Calculated properties

compound  space group  functional  volume [Å³ per atom]  measured
ordered CsTe0.5S1.5  No. 14  r²SCAN+rVV10  36.5  -
Re2SeS3  P-1  r2SCAN  20.2  -
Ac2PdPt  No. 38  r2SCAN  28.0  -
NaAgBi2S4  No. 5  r2SCAN  23.5  -
Sn2TaMoS4  P-6m2  rev-vdW-DF2  20.8  -
BaPd2Cd3  No. 191  r2SCAN  22.9  -
CaBeAl2B  No. 107  r2SCAN  14.7  -
USb2O6  No. 164  r²SCAN+rVV10  13.1  USb2O6 (C2/m): volume = 14.96 Å³/atom (diffraction)
Ca2RhH7  No. 65  r2SCAN  11.2  -
CaSnTe2  No. 123  r²SCAN+rVV10  32.0  -
CsLaCdTe3  No. 63  r²SCAN+rVV10  39.3  volume = 39.28 Å³/atom (293 K, diffraction)
MgCdSn2P4  P2221  r2SCAN  25.3  -
NaCa4Ta3S12  No. 14  r2SCAN  27.5  -
LiAlSiS4  No. 82  r2SCAN  20.7  -
Sr2Ir5B4  No. 69  r2SCAN  14.4  -
MgNiAs  Pnma  r2SCAN  15.7  -
V2ZnB2  No. 65  r2SCAN  10.0  -
UB2O6  No. 15  PBEsol  13.1  volume = 12.85 Å³/atom (diffraction)
Ca2Yb2Sb2Te  No. 19  r²SCAN+rVV10  29.2  -
La7Mo7O30  No. 148  r²SCAN+U  13.2  -
Y6B7F6  C2/m  r²SCAN+rVV10  13.3  -
PdTe  No. 160  r2SCAN  22.7  PdTe (P63/mmc): volume = 21.17 Å³/atom (diffraction)
NaAsTe2  No. 7  r²SCAN+rVV10  30.1  -
pyroxene-type BiGaO3  -  r2SCAN  13.9  -